Calculated properties

compound  space group  measured  theory  remark  net magnetic moment [μB per atom]
Ag5NOPSb  P21  -  r²SCAN+rVV10  -  0.00
SnIr2O7  C2/c  -  r²SCAN+rVV10  -  0.00
Ge2InSb  I-42d  -  r²SCAN+rVV10  -  0.00
Al2FeGe  Immm  -  r2SCAN  -  0.00
BiNbSb2Te6  P1  -  r²SCAN+rVV10  the magnetic order is undecided  0.06
CuLiS  F-43m  -  r²SCAN+rVV10  -  0.00
GaO5ScSi  P-1  -  r2SCAN  -  0.00
LuNbO3  P1  -  r2SCAN  -  0.00
BaAlRhO4  P4/nmm  -  r2SCAN  -  0.00
Zr2Ta2CuC3  P63/mmc  -  r2SCAN  -  0.00
CoPd11Tl12  Fmmm  -  r2SCAN  -  0.00
BLa7  Pmm2  -  r2SCAN  the magnetic order is undecided  0.01
GeMgN5Sc3  R3m  -  r2SCAN  -  0.00
PmSn3U  Pmmn  -  r2SCAN  4f moments left out  0.00
Cu4O21Sr7Tc6  Fmmm  -  r²SCAN+U  -  0.00
MnTe3Y  P4/nmm  -  r²SCAN+rVV10  -  0.00
Cu3AlO6  P2/m  -  r2SCAN  the magnetic order is undecided  0.05
ZrVSbO7  P2/c  -  r²SCAN+rVV10  -  0.00
BaPt2O5  P-6m2  -  r2SCAN  -  0.00
Ge2TcO6  P1  -  r2SCAN  -  0.00
CuSeO3  P-1  CuSeO3 (Pnma): saturation moment per atom 0.16 μB (powder, SQUID magnetometry in 1 T)  r²SCAN+rVV10  -  0.00
Gd4O5  I4cm  -  r²SCAN+rVV10  -  0.00
NO2YZr  Pna21  -  r2SCAN  -  0.00
O2Zn3  P-4m2  -  r2SCAN  -  0.00